Simulation summary

monoclinic Li2CdTe2 in P21/m by DFT-HSE06 => calculated electronic band gap 1.35 eV
monoclinic Bi2InS4I in C2/m by DFT-HSE06 => calculated electronic band gap 2.06 eV
tetragonal NbNi8 in I4/mmm by DFT-PBEsol => calculated electronic band gap 0.00 eV
LaMnNP in P4/nmm, +3% biaxial strain in the (001) plane by DFT-HSE06 => calculated electronic band gap 0.00 eV
Pd5Al in Pmmn by DFT (LDA) => calculated electronic band gap 0.00 eV
Na2SnI4 in Cmmm by LDA (VWN) => calculated electronic band gap 2.22 eV
cubic Ba6SnO8 in Fm-3m, (001)-plane biaxial strain: +3% by DFT-r2SCAN => calculated electronic band gap 1.71 eV
cubic Ca2AlNbO6 in Fm-3m by r2SCANh => calculated electronic band gap 4.35 eV
ZrNiSi3 in Cmmm by BEEF-vdW => calculated electronic band gap 0.00 eV
hexagonal CaCdPH in P63mc by DFT-HSE06 => calculated electronic band gap 1.89 eV
orthorhombic C2N2Se3 in Pnma, at a pressure of 1 GPa by HSE06+D3(BJ) => calculated electronic band gap 2.81 eV
orthorhombic Hf3N4 in Pnma by DFT-HSE06 => calculated electronic band gap 1.94 eV; vs experiment: Hf3N4 (I-43d): band gap 2.05 eV (soft X-ray absorption and emission spectroscopy)
trigonal S in P3221 by DFT-HSE06 => calculated electronic band gap 3.04 eV; vs experiment: S (Fddd): band gap 2.65 eV (298 K)
Fr3RbAu4 in Pmmm by HSE12+SOC => calculated electronic band gap 0.90 eV
orthorhombic In2SnTe in Pmn21 by DFT-PBEsol => calculated electronic band gap 0.00 eV
monoclinic NS in P21/c by rev-vdW-DF2 => calculated electronic band gap 2.60 eV
monoclinic Y2Si2Se7 in C2/m by MGGAC => calculated electronic band gap 1.43 eV
Fe2ZnAl in I4/mmm, no spin by DFT-HSE06 => calculated electronic band gap 0.00 eV
rhombohedral CdHfO3 in R-3 by QSGW => calculated electronic band gap 5.48 eV
monoclinic Pd3Co4Ru in Cm by HSEsol => calculated electronic band gap 0.00 eV
orthorhombic CaMgTi2O6 in Pmn21 by B1WC => calculated electronic band gap 3.89 eV
orthorhombic GeSe2 in Fdd2, (100)-plane biaxial strain: +1.2% by DFT-HSE06 => calculated electronic band gap 2.56 eV; vs experiment: unstrained GeSe2 (P21/c): band gap 2.74 eV (at an unstated temperature)
InCl3, sheet, at the lattice parameters of InBr3 by DFT-HSE06 => calculated electronic band gap 4.82 eV
Ag2CuIn9 in C2/m by MS-B86bl => calculated electronic band gap 0.00 eV